{"compound": "(1 1 0)-oriented tetragonal Ti2VN3 surface", "space_group": "I4/mmm", "system": "8.3 Å film", "method": "PBEsol", "workfunction [eV]": 3.14}
{"compound": "(1 0 0)-oriented orthorhombic Pd2InAs surface", "space_group": "Pmn21", "system": "7.1 Å film", "method": "r2SCAN", "workfunction [eV]": 4.61}
{"compound": "(0001)-oriented hexagonal VSi2 surface", "system": "6.3 Å film", "experimental value": "VSi2 (P6222): work function = 3.2 eV (298 K)", "method": "PBEsol", "workfunction [eV]": 4.21}
{"compound": "NbCrN", "space_group": "P4/nmm", "system": "(100) surface, 6.0 Å film", "method": "RPBE", "remark": "doubtful", "workfunction [eV]": 3.33}
{"compound": "(11-20)-oriented trigonal NbVN2 surface", "space_group": "P3m1", "system": "9.2 Å film", "method": "WC", "workfunction [eV]": 3.67}
{"compound": "(0 0 1)-oriented rutile VO2 surface", "space_group": "P42/mnm", "system": "7.0 Å film", "experimental value": "VO2 (P21/c): work function = 4.81 eV", "method": "PBE", "workfunction [eV]": 4.70}
{"compound": "orthorhombic PtSi", "space_group": "Pnma", "system": "(100) surface, 5.6 Å film", "experimental value": "PtSi (Pnma): work function = 4.97 eV", "method": "PBEsol", "workfunction [eV]": 5.13}
{"compound": "(0 0 1)-oriented monoclinic ordered RuGe0.5Si0.5 surface", "space_group": "P21", "system": "9.5 Å film", "method": "MS2", "workfunction [eV]": 4.56}
{"compound": "(1 0 0)-oriented monoclinic ordered Hf1.5Ti0.5NbN3 surface", "space_group": "C2/m", "system": "20.0 Å film", "method": "r2SCAN", "workfunction [eV]": 2.44}
{"compound": "CdI2-type FeCl2", "system": "two-dimensional (2D) nanosheet, 2 layers", "method": "LDA", "workfunction [eV]": 5.35}
{"compound": "(1 1 0)-oriented CsCl-type LiAg surface", "system": "13.2 Å film", "method": "PBE+D3", "workfunction [eV]": 3.47}
{"compound": "(1 1 0)-oriented body-centered cubic Mo surface", "system": "19.9 Å film", "experimental value": "work function = 4.95 eV ((110) face)", "method": "r2SCAN+D3(BJ)-ATM", "workfunction [eV]": 4.59}
{"compound": "LaNi2Si2", "space_group": "I4/mmm", "system": "(100) surface, 4.1 Å film", "method": "r2SCAN", "workfunction [eV]": 3.83}
{"compound": "(0001)-oriented CrSi2-type TaGe2 surface", "system": "11.4 Å film", "method": "PBE", "workfunction [eV]": 4.34}
{"compound": "BiSbSe3", "system": "zirconium at the bismuth position (ZrBi) in a sheet, 1 in 7", "method": "PBEsol", "remark": "doubtful", "workfunction [eV]": 4.34}
{"compound": "monoclinic ZrSnSe4", "space_group": "C2/m", "system": "two-dimensional (2D) nanosheet, 2 layers", "method": "LDA", "workfunction [eV]": 6.09}